Computed values

Formula, Symmetry, Functional, Result, observed
CeB6, Pm-3m, r²SCAN, a-axis length 4.127 Å, "a = 4.138 Å (165 K, diffraction)"
tetragonal KN3, -, PBE0, a-axis length 6.156 Å; length of lattice vector c 7.172 Å, "a = 6.106, c = 7.07 Å"
Zr2Ag, I4/mmm, rVV10, a-axis length 3.276 Å; length of lattice vector c 12.186 Å, a = 3.253 Å (C11b)
L12 Cu3Pd, -, OFR2, a-axis length 3.653 Å, "a = 3.662 Å (α', ordered Cu3Au type)"
FeB-type NiY, Pnma, r²SCAN0, a-axis length 6.990 Å; unit cell dimension b 4.191 Å; length of lattice vector c 5.430 Å, "a = 7.12 Å (single crystal, single-crystal rotation and Weissenberg X-ray photographs, on the paper's own axes)"
Ag3Ba4Ge20, Pm-3n, GGA-PBEsol, a-axis length 10.804 Å, a = 10.84 Å (diffraction)
AgAsSe2, R-3m, B3LYP, a-axis length 3.969 Å; length of lattice vector c 20.274 Å, "a = 3.915, c = 20.376 Å (diffraction)"
Fe2Mo3O8, P63mc, optB86b-vdW, a-axis length 5.787 Å; length of lattice vector c 9.837 Å, "a = 5.78, c = 10.061 Å (hexagonal polar, 275 K, neutron powder diffraction)"
SnF4, I4/mmm, BLYP, a-axis length 4.194 Å; length of lattice vector c 9.581 Å, "a = 4.05, c = 7.93 Å (tetragonal)"
willemite-type Zn2GeO4, -, GGA-PBEsol, a-axis length 14.261 Å; length of lattice vector c 9.512 Å, "a = 14.19, c = 9.46 Å (R-3)"
α-CaB4O7, -, BEEF-vdW, a-axis length 7.941 Å; unit cell dimension b 9.957 Å; length of lattice vector c 14.596 Å; interaxial angle β 120.85 deg, -
ZrRb2F6, P-3m1, rev-vdW-DF2, a-axis length 6.134 Å; length of lattice vector c 4.790 Å, "a = 6.16, c = 4.82 Å (X-ray diffraction)"